Computed values

When RuPtNi2Ge2 (P4mm) is calculated with PET-OMat-S (machine-learned potential), the volume is 13.6 Å³/atom.

We ran PET-MAD-S 1.6 (machine-learned potential) on CdBe4Te5 (I-4m2) and found that its volume is 24.9 Å³/atom.

When Ba3CaO4 (Cmmm) is calculated with DFT (PBEsol), the volume is 18.9 Å³/atom.

We ran DFT-LDA on MgCd4Se5 (R3m) and found that its volume is 27.2 Å³/atom.

When RbLi2TeF (P4/mmm) is calculated with DFT (PBEsol), the volume is 22.9 Å³/atom.

We ran DFT-LDA on MgZn2S3 (P3m1) and found that its volume is 19.6 Å³/atom.

When MnRu2Al (R-3m) is calculated with r2SCAN meta-GGA, the volume is 13.1 Å³/atom.

We ran r2SCAN meta-GGA on ZrTiMoN3 (Imm2) and found that its volume is 10.5 Å³/atom.

When MoSi (Cmcm) is calculated with AM05, the volume is 13.8 Å³/atom.

We ran PBE0 on KTlLi4Nb2S8 (Pm) and found that its volume is 29.3 Å³/atom.

When LaPdIn3 (I4mm) is calculated with r2SCAN meta-GGA, the volume is 24.9 Å³/atom.

When In3AlP2As2 (Cmm2) is calculated with r2SCAN meta-GGA, the volume is 25.6 Å³/atom.

When ordered Mg0.25Cd0.75 (Pm-3m) is calculated with DFT-LDA, the volume is 19.5 Å³/atom. As measured, Mg0.25Cd0.75 (P63/mmc) has a volume of 21.22 Å³/atom (diffraction).

We ran r2SCAN meta-GGA on MgScRh (P-62m) and found that its volume is 18.3 Å³/atom.

We ran r²SCAN+D3(BJ) on AsSeCl (C2/m) (under an applied pressure of 2 GPa) and found that its volume is 22.9 Å³/atom.

We ran HSEsol+SOC on MoRu3 (P6_3/mmc) and found that its volume is 13.5 Å³/atom.